First-principles data

compound  space group  theory  V/N [Å3/atom]  observed
CsNaLi2(N3)4  C2  r²SCAN  16.3  -
Y2MgH8  I4/mmm  r2SCAN+rVV10  8.6  -
C₄N₂Cl₈  P1̄  r2SCAN+D4  21.2  -
CuFeO₅As  C2/c  r2SCANh  11.4  -
NbC₁₀F₅  Cmmm  r2SCAN+rVV10  15.1  -
TaCoBa₂O₆  P4/mbm  r2SCAN+U  13.5  -
NaLi2F3  Cmc21  r²SCAN  11.4  -
Ni₅Si₂Te₈  R3̄m  r²SCAN  21.4  -
Yb₂K₂Sb₂F  I4/mmm  r²SCAN  30.8  -
EuBaCs₄Te₄  I222  PBE  56.8  -
lead phosphate (Pb₃(PO₄)₂)  Cm  r2SCAN+rVV10  13.4  Pb3(PO4)2 (C2/c): volume = 13.93 Å³/atom (diffraction)
Tl2SnF6  P-3m1  HSE06  18.1  -
Sr2MnSbO6  I4/mmm  r²SCAN  12.5  -
GaV₂  I4/mcm  PBE  14.3  -
CuSiO₂F₂  Cmcm  r²SCAN  12.0  -
HgY₃N  Pm3̄m  r²SCAN  22.0  -